When cubic ReO3 is calculated with PET-OMAD-S (machine-learned potential), the longitudinal acoustic velocity (polycrystalline average) is 7.575 km s⁻¹, the polycrystalline shear wave velocity is 4.242 km s⁻¹ and the Debye temperature from elastic constants is 595.3 K. Measurements on it find a Debye temperature of 460 K (ReO3 type, calorimetric, from low-temperature specific heat).
We ran MACE-MPA-0 (machine-learned potential) on CdTe in Fm-3m (on the lattice of MnTe) and found that its longitudinal acoustic velocity (polycrystalline average) is 4.171 km s⁻¹, its polycrystalline shear wave velocity is 1.844 km s⁻¹ and its Debye temperature from elastic constants is 214.1 K. Measurements on unstrained CdTe (sphalerite, F-43m) find a Debye temperature of 158 K (best fit to thermal property data). Measurements on unstrained CdTe (zincblende, F-43m) find a longitudinal speed of sound of 3.4 km/s (300 K) and a transverse speed of sound of 1.7 km/s (300 K).
When inverse perovskite LiBaH3 is calculated with SevenNet-0+D3(BJ) (machine-learned potential), the longitudinal acoustic velocity (polycrystalline average) is 4.658 km s⁻¹, the polycrystalline shear wave velocity is 2.819 km s⁻¹ and the Debye temperature from elastic constants is 401.9 K.
We ran PET-OMAD-S (machine-learned potential) on naquite (FeSi) and found that its longitudinal acoustic velocity (polycrystalline average) is 7.666 km s⁻¹, its polycrystalline shear wave velocity is 4.427 km s⁻¹ and its Debye temperature from elastic constants is 664.8 K. Measurements on it find a Debye temperature of 494 K (epsilon, from Mössbauer f-factor, 300-850 K, Mössbauer spectroscopy).
When CsI in Pm-3m, No. 221 (using the TlI cell parameters) is calculated with PET-MAD-S 1.6 (machine-learned potential), the longitudinal acoustic velocity (polycrystalline average) is 3.180 km s⁻¹, the polycrystalline shear wave velocity is 1.738 km s⁻¹ and the Debye temperature from elastic constants is 170.8 K. As measured, unstrained CsI (CsCl structure, Pm-3m) has a longitudinal speed of sound of 2.212 km/s (polycrystal, derived from elastic constants and density, VRH average) and a Debye temperature of 128 K (0 K, calorimetric, low-temperature limit, low-temperature specific heat). As measured, unstrained CsI (CsCl type, Pm-3m) has a transverse speed of sound of 1.276 km/s (286 K, Hill average from single-crystal constants, ultrasonic pulse).
We ran MACE-MPA-0 (machine-learned potential) on LiGa3 in Pm-3m, No. 221 and found that its longitudinal acoustic velocity (polycrystalline average) is 3.413 km s⁻¹, its polycrystalline shear wave velocity is 1.682 km s⁻¹ and its Debye temperature from elastic constants is 218.8 K.
When rock salt ZrC in Fm-3m, No. 225 is calculated with PET-MAD-S 1.6 (machine-learned potential), the longitudinal acoustic velocity (polycrystalline average) is 8.010 km s⁻¹, the polycrystalline shear wave velocity is 4.887 km s⁻¹ and the Debye temperature from elastic constants is 680.4 K. In the lab, ZrC (Fm-3m) shows a longitudinal speed of sound of 8.24 km/s (298 K) and a Debye temperature of 649 K (calorimetric, per gram-atom basis, average or preferred value, low-temperature heat capacity).
When SiSn in F-43m is calculated with DFT-r2SCAN, the longitudinal acoustic velocity (polycrystalline average) is 5.172 km s⁻¹, the polycrystalline shear wave velocity is 3.071 km s⁻¹ and the Debye temperature from elastic constants is 336.6 K.
When Li6FeCl8 in Fm-3m, No. 225 is calculated with MACE-MPA-0 (machine-learned potential), the longitudinal acoustic velocity (polycrystalline average) is 4.935 km s⁻¹, the polycrystalline shear wave velocity is 2.773 km s⁻¹ and the Debye temperature from elastic constants is 347.1 K.
When TiNi4Al in F-43m is calculated with MACE-MPA-0 (machine-learned potential), the longitudinal acoustic velocity (polycrystalline average) is 6.056 km s⁻¹, the polycrystalline shear wave velocity is 3.151 km s⁻¹ and the Debye temperature from elastic constants is 454.6 K.
We ran SevenNet-l3i5 (machine-learned potential) on CoNiAl in F-43m, No. 216 and found that its longitudinal acoustic velocity (polycrystalline average) is 5.474 km s⁻¹, its polycrystalline shear wave velocity is 2.205 km s⁻¹ and its Debye temperature from elastic constants is 313.2 K.
We ran SevenNet-l3i5 (machine-learned potential) on In4SbP3 in P-43m, No. 215 (using the In4SbAs3 cell parameters) and found that its longitudinal acoustic velocity (polycrystalline average) is 3.864 km s⁻¹, its polycrystalline shear wave velocity is 2.370 km s⁻¹ and its Debye temperature from elastic constants is 247.3 K.
When Lu4Sb3P in Pm-3m, No. 221 is calculated with PBE+D4 (remark: doubtful), the longitudinal acoustic velocity (polycrystalline average) is 3.964 km s⁻¹, the polycrystalline shear wave velocity is 2.365 km s⁻¹ and the Debye temperature from elastic constants is 263.5 K.
When cubic PbTiO3 in Pm-3m, No. 221 is calculated with PET-OMAD-S (machine-learned potential), the longitudinal acoustic velocity (polycrystalline average) is 5.974 km s⁻¹, the polycrystalline shear wave velocity is 3.311 km s⁻¹ and the Debye temperature from elastic constants is 479.1 K. In experiments on PbTiO3 (P4mm), the Debye temperature is 337 K (polycrystal, calorimetric, specific heat).
We ran PET-OMAD-S (machine-learned potential) on L12 PtAu3 and found that its longitudinal acoustic velocity (polycrystalline average) is 3.355 km s⁻¹, its polycrystalline shear wave velocity is 1.179 km s⁻¹ and its Debye temperature from elastic constants is 157.2 K.
When KRhIn in F-43m, No. 216 is calculated with SevenNet-0 (machine-learned potential), the longitudinal acoustic velocity (polycrystalline average) is 3.494 km s⁻¹, the polycrystalline shear wave velocity is 1.828 km s⁻¹ and the Debye temperature from elastic constants is 204.2 K.
When cubic perovskite SrTaO3 in Pm-3m, No. 221 is calculated with PET-OMAD-S (machine-learned potential), the longitudinal acoustic velocity (polycrystalline average) is 5.950 km s⁻¹, the polycrystalline shear wave velocity is 3.018 km s⁻¹ and the Debye temperature from elastic constants is 428.6 K.
We ran Stillinger-Weber (force field) on Cd3ZnSe4 in P-43m, No. 215 and found that its longitudinal acoustic velocity (polycrystalline average) is 4.200 km s⁻¹, its polycrystalline shear wave velocity is 2.366 km s⁻¹ and its Debye temperature from elastic constants is 263.2 K.
When MgNiO2 in Fd-3m is calculated with MACE-MPA-0 (machine-learned potential), the longitudinal acoustic velocity (polycrystalline average) is 7.882 km s⁻¹, the polycrystalline shear wave velocity is 4.604 km s⁻¹ and the Debye temperature from elastic constants is 713.4 K.
We ran SevenNet-0 (machine-learned potential) on CdZnIn4O8 in F-43m, No. 216 and found that its longitudinal acoustic velocity (polycrystalline average) is 5.354 km s⁻¹, its polycrystalline shear wave velocity is 2.550 km s⁻¹ and its Debye temperature from elastic constants is 355.1 K.
We ran PET-MAD-S 1.6 (machine-learned potential) on Ca3GeSe4 in Pm-3m and found that its longitudinal acoustic velocity (polycrystalline average) is 4.819 km s⁻¹, its polycrystalline shear wave velocity is 2.844 km s⁻¹ and its Debye temperature from elastic constants is 318.6 K.
When Ag is calculated with PET-OMAD-S (machine-learned potential), the longitudinal acoustic velocity (polycrystalline average) is 3.930 km s⁻¹, the polycrystalline shear wave velocity is 1.940 km s⁻¹ and the Debye temperature from elastic constants is 254.2 K. In experiments on Ag (Fm-3m), the longitudinal speed of sound is 3650 m/s (298 K), the transverse speed of sound is 1.61 km/s (298 K) and the Debye temperature is 215 K (fcc).
We ran PET-OMat-S (machine-learned potential) on CdAl2Se4 in Fd-3m and found that its longitudinal acoustic velocity (polycrystalline average) is 4.502 km s⁻¹, its polycrystalline shear wave velocity is 2.301 km s⁻¹ and its Debye temperature from elastic constants is 267.7 K.
When In2Ga2AlP5 in C222, No. 21 is calculated with GFN1-xTB (tight binding), the longitudinal acoustic velocity (polycrystalline average) is 5.460 km s⁻¹, the polycrystalline shear wave velocity is 2.904 km s⁻¹ and the Debye temperature from elastic constants is 337.2 K.
We ran DFT-PBEsol on ScTaFe2 in Fm-3m, No. 225 and found that its longitudinal acoustic velocity (polycrystalline average) is 5.607 km s⁻¹, its polycrystalline shear wave velocity is 2.981 km s⁻¹ and its Debye temperature from elastic constants is 412.7 K.
We ran MACE-MPA-0 (machine-learned potential) on Ba2NdPaO6 in Fm-3m, No. 225 and found that its longitudinal acoustic velocity (polycrystalline average) is 5.169 km s⁻¹, its polycrystalline shear wave velocity is 2.703 km s⁻¹ and its Debye temperature from elastic constants is 340.7 K.
We ran MACE-MPA-0 (machine-learned potential) on BaSrHf2O6 in Fm-3m, No. 225 and found that its longitudinal acoustic velocity (polycrystalline average) is 6.159 km s⁻¹, its polycrystalline shear wave velocity is 3.569 km s⁻¹ and its Debye temperature from elastic constants is 483.2 K.
When MgCu2-type SrAl2 is calculated with PET-OMAD-S (machine-learned potential), the longitudinal acoustic velocity (polycrystalline average) is 5.323 km s⁻¹, the polycrystalline shear wave velocity is 3.235 km s⁻¹ and the Debye temperature from elastic constants is 374.6 K.
We ran MACE-MPA-0 (machine-learned potential) on antiperovskite Cr3GaN in Pm-3m and found that its longitudinal acoustic velocity (polycrystalline average) is 6.609 km s⁻¹, its polycrystalline shear wave velocity is 3.251 km s⁻¹ and its Debye temperature from elastic constants is 486.0 K.
When CoAgAl2 in P4/mmm, No. 123 is calculated with DFT-PBEsol, the longitudinal acoustic velocity (polycrystalline average) is 5.763 km s⁻¹, the polycrystalline shear wave velocity is 3.088 km s⁻¹ and the Debye temperature from elastic constants is 430.0 K.
We ran MACE-MPA-0 (machine-learned potential) on Pb4C3Ge in P-43m and found that its longitudinal acoustic velocity (polycrystalline average) is 3.373 km s⁻¹, its polycrystalline shear wave velocity is 1.712 km s⁻¹ and its Debye temperature from elastic constants is 203.6 K.
We ran DFT-PBEsol on cubic ScN and found that its longitudinal acoustic velocity (polycrystalline average) is 9.960 km s⁻¹, its polycrystalline shear wave velocity is 6.161 km s⁻¹ and its Debye temperature from elastic constants is 906.0 K. In experiments on ScN (Fm-3m), the Debye temperature is 721 K.